Computed values

Calculations on Sc3PSe2 in C2/c, #15 with r2SCAN yield an average distance from the Se site to its 6 nearest neighbors of 2.764 angstrom.
In the lab, Au (Fm-3m) shows a band gap of 0 eV (a metal, no gap). With r2SCAN, we obtain for Au in P6/mmm a theoretical energy gap of 0.00 eV.
With HSE06, we obtain for RbCdSbCl6 in P312 (+2.4% biaxial strain in the (0001) plane) a strain component in the direction normal to (0001) of -3.497 %.
With r2SCAN, we obtain for MgB2Se4 in I4/m (on the lattice of MgB2S4) an average distance from each atom to its closest neighbor of 2.116 angstrom and an average distance from the Se site to its 2 nearest neighbors of 2.032 angstrom.
With EAM (force field), we obtain for Ta2Ni3PdAu2 in Ibam, #72 (Ibam-ordered, unlike-pair fraction 50%) a S-wave velocity of the polycrystalline material of 1.571 km s⁻¹ and a Debye temperature from elastic constants of 215.8 K.
With rVV10, we obtain for C6H4ClNO in P21, #4 ((100) biaxial strain, ε = -1%) (remark: doubtful) a conduction-band effective mass of 2.59 m₀.
Calculations on Sc5RuAu4 in P4/mmm, #123 with HSE06 yield a theoretical energy gap of 0.00 eV.
Calculations on MgVF6 in P4/mmm, #123 (P4/mmm-ordered, unlike-pair fraction 67%) with CHGNet 0.3.0 (machine-learned potential) yield a mean atomic volume of 14.8 Å³ per atom.